Calculated properties

ordered Mg0.5Cd0.5Cl2 (R-3m, rhombohedral), temperature: 300; Boltzmann equation in r²SCAN+rVV10; mean lattice thermal conductivity at 300 K by the Boltzmann equation in r2SCAN: 3.50 W/(m K); lattice thermal conductivity in r2SCAN with dispersion forces at 300 K in the worst direction: 0.63 W/(m K); ratio of the best direction's lattice thermal conductivity to the worst's at 300 K by the Boltzmann equation in r2SCAN: 7.88; mean width of the phonons, as a share of their frequency, in r2SCAN with dispersion forces at 300 K: 3.5 %; share of the lattice thermal conductivity that is tunnelling between modes at 300 K by the Boltzmann equation in r2SCAN: 4.73 %
MgIn5Ga (Pbcm, orthorhombic); r2SCAN meta-GGA; density: 6.48 g/cm³; cohesive energy: 2.37 eV/atom; states at Fermi level: 0.43 per eV per atom
ordered K0.5Na0.5In0.25Al0.75BiSb3 (Pm, monoclinic); HSE06 hybrid DFT; calculated least direct gap: 0.69 eV
RePtBe4 (F-43m, cubic); HSE06 hybrid DFT; calculated band gap: 0.0 eV
Ba3ScSbTeS3 (P-3, trigonal), (10-10) surface; r²SCAN+rVV10; surface energy: 0.5 J/m2
ordered Sr0.5Ca0.5AlNbO5 (Pc, monoclinic); HSE06 hybrid DFT; calculated band gap: 4.9 eV
Li2Ti2CoIrSi2 (I-42d); r2SCAN meta-GGA; net moment: 0.0 μB/atom
PrNiZnAl3 (P-6m2, hexagonal); r2SCAN meta-GGA; resistivity at 300 K of a square wire 8 nm wide in r2SCAN: 51.9 μΩ cm
HfB12 (Fm-3m, cubic); r2SCAN meta-GGA; states at Fermi level: 0.095 per eV per atom
Ca2C3 (I-43d, cubic); r2SCAN meta-GGA; bulk modulus: 72 GPa; vs measured: Ca2C3 (monoclinic C2/m): bulk modulus 84 GPa (synchrotron powder XRD on decompression)
Ag2V2Te3 (P63/mmc, hexagonal); r2SCAN meta-GGA; net moment: 0.0 μB/atom
FeCo4Ga (C2/m); r2SCAN meta-GGA; volume: 11 Å³/atom
Ti4CO2 (Cmmm, orthorhombic); r2SCAN meta-GGA; net moment: 0.0 μB/atom
marcasite-type RuP2 (Pnnm, orthorhombic); derived from AMSET without the carriers' screening of phonons (r²SCAN's bands fitted to HSE06's, with spin-orbit coupling), and from the phonons' Boltzmann equation (r²SCAN); peak figure of merit with holes at 600 K for the lattice scaled from 300 K: 0.19
CaSnO3 (R-3, rhombohedral); HSE06 hybrid DFT; calculated least direct gap: 5.07 eV; calculated band gap with spin-orbit coupling: 4.79 eV; vs measured: band gap 4.4 eV (powder, optical absorption)
RaSiO3 (P63/mmc, hexagonal), temperature: 300; Boltzmann equation in r²SCAN; mean lattice thermal conductivity at 300 K by the Boltzmann equation in r2SCAN: 18.29 W/(m K); lattice thermal conductivity in r2SCAN at 300 K in the worst direction: 4.26 W/(m K); ratio of the lattice thermal conductivity in r2SCAN at 300 K in the best direction to that in the worst: 10.9; mean width of the phonons, as a share of their frequency, in r2SCAN at 300 K: 1.8 %; share of the lattice thermal conductivity that is tunnelling between modes at 300 K by the Boltzmann equation in r2SCAN: 1.69 %
MgSeO4 (Cmcm, orthorhombic); HSE06 hybrid DFT; calculated band gap: 5.5 eV
ThRu4As10P2 (C2/m, monoclinic); r2SCAN meta-GGA; net moment: 0.0 μB/atom
Nb2GaN (P63/mmc); r2SCAN meta-GGA; bulk modulus: 212 GPa
GeO2 (P2/m, monoclinic), temperature: 300; Boltzmann equation in the hybrid HSE06; mean lattice thermal conductivity at 300 K by the Boltzmann equation in HSE06: 26.18 W/(m K); lattice thermal conductivity in HSE06 at 300 K in the worst direction: 15.93 W/(m K); ratio of the lattice thermal conductivity in HSE06 at 300 K in the best direction to that in the worst: 2.7; mean width of the phonons, as a share of their frequency, in HSE06 at 300 K: 1.0 %; share of the lattice thermal conductivity that is tunnelling between modes at 300 K by the Boltzmann equation in HSE06: 2.90 %; vs measured: GeO2 (P42/mnm): thermal conductivity 52.9 W/(m K) (film, 1100 nm, along c, 300 K, time-domain thermoreflectance)
W2SiS6 (P-3m1, trigonal), temperature: 300, mass of: W, mass: 96.0; Boltzmann equation in r²SCAN+rVV10, with W's mass set to 96; mean lattice thermal conductivity at 300 K by the Boltzmann equation in r2SCAN, with one element's mass changed: 63.00 W/(m K); lattice thermal conductivity in its best direction at 300 K by the Boltzmann equation in r2SCAN, with one element's mass changed: 93.81 W/(m K); lattice thermal conductivity in its worst direction at 300 K by the Boltzmann equation in r2SCAN, with one element's mass changed: 1.40 W/(m K); ratio of the best direction's lattice thermal conductivity to the worst's at 300 K by the Boltzmann equation in r2SCAN, with one element's mass changed: 67.16; mean lattice thermal conductivity with one isotope of each element at 300 K by the Boltzmann equation in r2SCAN, with one element's mass changed: 65.56 W/(m K); mean width of the phonons, as a share of their frequency, at 300 K by the Boltzmann equation in r2SCAN, with one element's mass changed: 0.40 %
PrCr2Si2C (P4/mmm, tetragonal); r²SCAN, with independent particles; film's extinction coefficient k at 365 nm: 2.28; film's refractive index n at 365 nm: 2.89
Pr2ZnSn4 (Pnma, orthorhombic); r2SCAN meta-GGA; mean ε2 of the transitions between bands from 800 to 2500 nm: 43.2; mean absorption of a small sphere in water from 700 to 1350 nm: 4.3 μm² per μm³; mean absorption of a small sphere in water from 400 to 700 nm: 13.8 μm² per μm³
LaHfZr4GeNbO16 (P21), (12-2) surface; r2SCAN meta-GGA; surface energy: 1.3 J/m2
Pb3Ta4O13 (R3m, rhombohedral), (10-17) surface; r2SCAN meta-GGA; surface energy: 1.1 J/m2
BiSb3O6 (P21, monoclinic), (0 1 2) surface; r²SCAN+rVV10; surface energy: 0.4 J/m2
TiCoPo (F-43m, cubic); r2SCAN meta-GGA; largest atomic moment: 0.74 μB; magnetisation: 0.00 T; size of the spin polarisation at Fermi level: 0.00 %; lead of parallel spins over the best other order: -8.6 meV per magnetic atom
MgNiO2 (P42/mmc, tetragonal); r²SCAN+U; largest atomic moment: 1.66 μB; magnetisation: 0.00 T; lead of parallel spins over the best other order: -108 meV per magnetic atom
BaAs2O6 (P-31m, trigonal); r2SCAN meta-GGA; electronic permittivity by r2SCAN: 3.29
HoNb3O6 (P6322); r2SCAN meta-GGA; volume: 13 Å³/atom
CdIr2O4 (Fd-3m, cubic); r2SCAN meta-GGA; net moment: 0.0 μB/atom
MnCo2Ni (Fm-3m, cubic); r2SCAN meta-GGA; density: 8.39 g/cm³; energy above competing phases: 168 meV/atom; cohesive energy: 4.32 eV/atom; states at Fermi level: 1.01 per eV per atom